Calculated properties

GeSiAs2Cl2 in C2, #5, +0.75% biaxial strain in the (001) plane by HSE06@PBE → computed min. direct gap 1.784 eV
ordered Ge0.125Si0.875 in Pm, #6 by PET-OMat-S (machine-learned potential) → volume per atom 20.8 Å³ per atom
ScGe2SbTe5 in P3m1, #156 by SevenNet-l3i5 (machine-learned potential) (remark: doubtful: it includes the strain energy of another functional's geometry) → ΔE_f -0.40 eV atom⁻¹
BaAl2HfO6 in R32, #155, at 6 GPa by DFT-PBEsol → computed min. direct gap 3.290 eV
Ba2SrTi3O9 in Amm2 by rigid-ion Morse (force field) (remark: doubtful: this method may have relaxed the cell to another structure than the given one; without LO-TO splitting) → ω_max(Γ) 695 cm^-1
Zn4HfSnO8 in P2/m, #10 by SevenNet-l3i5 (machine-learned potential) → lowest zone-center optical phonon frequency (negative if imaginary) 48.50 cm^-1
Ti2N2O in Imm2, #44, on the lattice of Ge2N2O by DFT-r2SCAN → orientationally averaged effective hole mass (harmonic average) 2.078 m_0
Na4SeSO8 in F222, #22, -3.6% uniaxial strain along [100] by HSE06+D3(BJ) → computed bandgap 6.01 eV
NbTiSe2Te2 in P3m1, #156 by rev-vdW-DF2 → computed bandgap 0.00 eV
Sc2LuAlO6 in P-6m2, #187, +3% uniaxial strain along [0001] by DFT-HSE06 → computed bandgap 5.19 eV
Pb3SnTi2O9 in P4mm, #99 by LAK → computed bandgap 1.91 eV
orthorhombic tridymite (SiO2) in C2221, -1.2% biaxial strain in the (001) plane by Tersoff (force field) → volume per atom 15.5 Å³ per atom; vs experiment: unstrained SiO2 (C2221): volume 15.08 Å³/atom (diffraction)
Li2InSn in Fm-3m, #225, at 2 GPa by DFT-PBEsol → B_0 48 GPa
Li4BN2Cl in P4/mmm, #123 by DFT-PBEsol → lowest zone-center optical phonon frequency (negative if imaginary) 163.0 cm^-1
WZ GaAs, +1.2% biaxial strain in the (0001) plane by PBE+D3(BJ) → computed bandgap 0.30 eV; vs experiment: unstrained GaAs (F-43m): band gap 1.42 eV (298 K, direct)
ZnSnCSe in I2_12_12_1, #24 by PET-OMAD-S (machine-learned potential) → B_0 83 GPa